Compound  Space group  System  Method  Result  lab value
RhCuAl4 intermetallic  I422, tetragonal  (100) slab, 9.0 Å thick film  PBEsol  surface energy γ 1.71 J/m2  -
Ti2Mo2CN3  Imm2, orthorhombic  (100) slab, 4.3 Å thick film  r2SCAN  density of states within about 0.2 eV of the Fermi energy 0.593 states/eV per atom  -
15R-ZnS  R3m, rhombohedral  -  Stillinger-Weber (force field)  volume per atom 19.7 A^3/atom  volume = 19.85 Å³/atom (15-layer polytype, diffraction)
CuPt-ordered InGaSb2  R3m, rhombohedral  -  PBEsol  lattice parameter a 4.467 Å; cell length c 21.94 Å; density 5.623 g/cm³; average nearest-neighbor distance ⟨d_NN⟩ 2.695 Å; minimum interatomic distance 2.647 Å  -
Co2GeSi  P21, monoclinic  (001) slab, 17.8 Å thick film  PBE  E_vac − E_F 4.35 eV  -
Al2NP  P3m1, trigonal  (11-20) slab, 5.2 Å thick film  r2SCAN+D4  EA 3.75 eV  -
GaAl4As3Sb2  Cm, monoclinic  -  PBE+D3  computed largest spacing between adjacent energy levels near the Fermi level 0.828 eV; computed HOMO-LUMO energy gap ΔE_HL 0.828 eV  -
ZrTiC2 (zirconium titanium carbide)  Pmmn, orthorhombic  (010) slab, 9.6 Å thick film  LDA  E_vac − E_F 4.13 eV  -
Mo2AsP  Pmc21  (010) surface, 12.8 Å film  LDA  density of states within about 0.2 eV of the Fermi energy 0.614 states/eV per atom  -
1T-FeI2  -  freestanding sheet, 3 ML  rVV10  density of states within about 0.2 eV of the Fermi energy 1.139 states/eV per atom; spin polarisation in the vicinity of the Fermi level -97.47 %; largest atomic spin magnetic moment 3.383 μB  -
KMgSb (potassium magnesium antimonide)  P63mc, hexagonal  -  PBEsol  lattice parameter a 4.803 Å; cell length c 11.65 Å  -
B2AsSb  R3m  S substituting for As, 25% S  LDA  lattice parameter a 3.526 Å; cell length c 17.08 Å; ⟨d⟩ from the doped site to its 4 NNs 2.128 Å; volume change per atom -0.698 %  -